Calculated properties

At the GW (G0W0@r2SCAN) level, Pd3V2S8 (space group P-3m1) shows a computed lowest direct band-gap energy E_dir of 2.450 eV.
According to DFT-HSE06, a 2D slab of CoCl3 (space group C2/m, #12) (1 layer) has a computed lowest direct band-gap energy E_dir of 3.571 eV and a m_h* (harmonic average over directions) of 1.414 mₑ.
Experiment gives InP0.4As0.6 (alloy, F-43m) a band gap of 0.79 eV (film, 77 K, photoluminescence). According to HISS, a (100)-oriented ordered InP0.4As0.6 surface (space group I-4m2, #119) (8.5 Å film) has a computed lowest direct band-gap energy E_dir of 1.892 eV.
At the HSEsol level, SrO4Cl2 (space group Ccce, #68) shows a computed lowest direct band-gap energy E_dir of 4.329 eV.
Experimentally, bulk TeO2 (alpha-TeO2 (paratellurite), P41212) has a smallest direct gap of 3.79 eV (powder, diffuse reflectance spectroscopy). According to DFT-HSE06, a (010)-oriented TeO2 surface (space group Fdd2, #43) (7.9 Å film) has a computed lowest direct band-gap energy E_dir of 5.002 eV.
According to HISS, the (100) surface of CaWO4 (space group I41/amd) (7.4 Å film) has a computed lowest direct band-gap energy E_dir of 7.062 eV.
According to LAK, a (10-10)-oriented ordered Pb2CdSe2.5Te0.5 surface (space group P-3m1, #164) (11.0 Å film) has a computed lowest direct band-gap energy E_dir of 1.218 eV.
According to HISS, the (010) surface of SrO2 (space group Immm) (10.9 Å film) has a computed lowest direct band-gap energy E_dir of 3.999 eV.